DFT-r2SCAN run on cubic Be₄SeS₃ (P4̄3m, no. 215) (remark: without LO-TO splitting) finished: top zone-centre optical mode = 662 cm-1
AM05 run on monoclinic Zn₃CdSn₂O₈ (Pm, no. 6), uniaxial [001] strain of -1.2% finished: computed bandgap energy = 0.77 eV
PET-OMAD-S+D3(BJ) (machine-learned potential) run on rhombohedral In₃Al₂As₅ (R3m, no. 160), +2% isotropic strain within the (0001) plane finished: atomic volume = 26.0 Å³ per atom
PBE+D3(BJ) run on trigonal Mo₂S₃Se (P3m1, no. 156), under uniaxial strain of +3.6% in the [112̄0] direction, other dimensions fixed finished: average nearest-neighbor distance ⟨dNN⟩ = 2.419 Å, shortest S nearest-neighbour distance = 2.395 Å, maximum first-shell S–neighbour separation r_max = 2.429 Å
DFT-r2SCAN run on Cs2InCuO2 (C2/m) finished: computed bandgap energy = 0.00 eV
DFT-PBEsol run on trigonal Hg₆S₅Se (P3m1, no. 156) finished: incompressibility = 58 GPa
DFT (LDA) run on PdSe2 (Pa-3), -1.5% biaxial strain in the (111) plane finished: computed bandgap energy = 0.00 eV [experiment: unstrained PdSe2 (distorted pyrite-type orthorhombic, Pbca): band gap 0.4 eV]
DFT-PBEsol run on monoclinic GeSiN₂O (P2₁, no. 4) finished: lowest optical-branch frequency at the BZ center (negative for an imaginary mode) = 157.4 cm-1, mean electronic dielectric constant ε∞ = 3.712, long-wavelength index of refraction (isotropic average) = 1.927
DFT-PBE run on LuSi2NbO8 (I-4m2), +1.2% biaxial strain in the (100) plane finished: E_strain = 4.742 meV per atom, ⟨σ∥⟩ (tension positive) = 5.534 GPa
SevenNet-l3i5 (machine-learned potential) run on pyrite-type RuS₂ (Pa3̄, no. 205) finished: atomic volume = 15.1 Å³ per atom [experiment: volume 14.72 Å³/atom (diffraction)]
MACE-MPA-0+D3(BJ) (machine-learned potential) run on Lu2InGaO6 (P-3m1) finished: atomic volume = 13.4 Å³ per atom
DFT-PBE run on rhombohedral Hf₂Ta₂NbC₅ (R3̄m, no. 166), -1% isotropic strain within the (0001) plane finished: atomic volume = 11.4 Å³ per atom
DFT-PBEsol run on rhombohedral Cd₃Zn₂S₃Se₂ (R3m, no. 160), uniaxial [11̄00] strain of -4.5% finished: atomic volume = 23.5 Å³ per atom
DFT-r2SCAN run on trigonal MgGe₂ZrO₅ (P3m1, no. 156) finished: effective mass of electrons = 0.68 m_e
DFT-PBEsol run on 4H-SiC (P6₃mc, no. 186) finished: lowest optical-branch frequency at the BZ center (negative for an imaginary mode) = 189.9 cm-1
DFT-r2SCAN run on orthorhombic BaHfTi₂O₇ (Imma, no. 74) finished: atomic volume = 12.3 Å³ per atom
optB88-vdW run on monoclinic Ti₇C₂N₅ (C2/m, no. 12), C2/m-ordered, unlike-pair fraction 43% (remark: doubtful: it includes the strain energy of another functional's geometry) finished: E_rel (reference: C2/m ordering, 52% unlike pairs) = 3.127 meV per atom
DFT-PBE run on rhombohedral LuSnPBr (R3m, no. 160), uniaxial [0001] strain of -1.5% finished: DOS within ~0.2 eV of EF = 0.590 states/eV per atom, ⟨vF⟩ = 2.530 10⁵ m/s
DFT (LDA) run on Cu3Al (Pmmn) finished: DOS within ~0.2 eV of EF = 0.320 states/eV per atom
DFT-PBEsol run on TaNbO5 (Pmn21) finished: atomic volume = 13.8 Å³ per atom
DFT-r2SCAN run on rhombohedral Ni₃ZnMn₄O₁₂ (R3̄, no. 148) finished: magnetic moment = 0.30 μB per atom
rVV10 run on GeBiSbTe4 (R-3m) finished: effective mass of electrons = 0.13 m_e
DFT-r2SCAN run on tetragonal ThSb₂ (P4/nmm, no. 129) finished: crystal density = 8.833 g/cc, average nearest-neighbor distance ⟨dNN⟩ = 3.192 Å, unit-cell edge length a = 4.413 Å, cell parameter along the c axis = 9.180 Å, mean radius of the first coordination shell around the antimony site = 3.240 Å [experiment: a = 4.353, c = 9.172 Å (Cu2Sb type (C38), X-ray diffraction)]
PET-OMAD-S+D3(BJ) (machine-learned potential) run on orthorhombic Mg₄SSe₂Te (Pmm2, no. 25) finished: lowest optical-branch frequency at the BZ center (negative for an imaginary mode) = 40.32 cm-1
DFT-PBEsol run on orthorhombic Co₂PdNi (Pmmm, no. 47) finished: DOS within ~0.2 eV of EF = 1.215 states/eV per atom, ⟨vF⟩ = 2.638 10⁵ m/s, spin polarization P close to the Fermi level = -76.65 %, maximum atom-resolved spin moment = 1.880 Bohr magnetons
SevenNet-l3i5 (machine-learned potential) run on La2MoN2O2 (P-6m2), at 20 GPa finished: atomic volume = 14.1 Å³ per atom
DFT-PBE run on tetragonal TiNbCo₆ (P4/mmm, no. 123), under uniaxial strain of +2% in the [001] direction, other dimensions fixed finished: DOS within ~0.2 eV of EF = 1.147 states/eV per atom
DFT-PBEsol run on trigonal Cd₃HgS₄ (P3m1, no. 156), uniaxial [112̄0] strain of +2% finished: directionally averaged hole effective mass (harmonic mean) = 0.200 m_e, E_strain = 1.392 meV per atom, stress along the uniaxial loading direction (positive for tension) = 0.963 GPa
GW (G₀W₀@PBEsol) run on cubic Ca₃PI₃ (Pm3̄m, no. 221) finished: computed bandgap energy = 2.61 eV
DFT-PBE run on Sn3GeO8 (Pmmm) finished: atomic volume = 11.9 Å³ per atom
DFT-PBEsol run on orthorhombic In₅N₂P₃ (Imm2, no. 44), uniaxial [100] strain of -0.75% finished: unit-cell edge length a = 3.854 Å, length of lattice vector b = 19.79 Å, cell parameter along the c axis = 5.449 Å, crystal density = 5.554 g/cc, average nearest-neighbor distance ⟨dNN⟩ = 2.309 Å, shortest P nearest-neighbour distance = 2.488 Å
rev-vdW-DF2 run on CsGeBrI2 (P4/mmm), on the lattice of CsGeClI2 finished: incompressibility = 26 GPa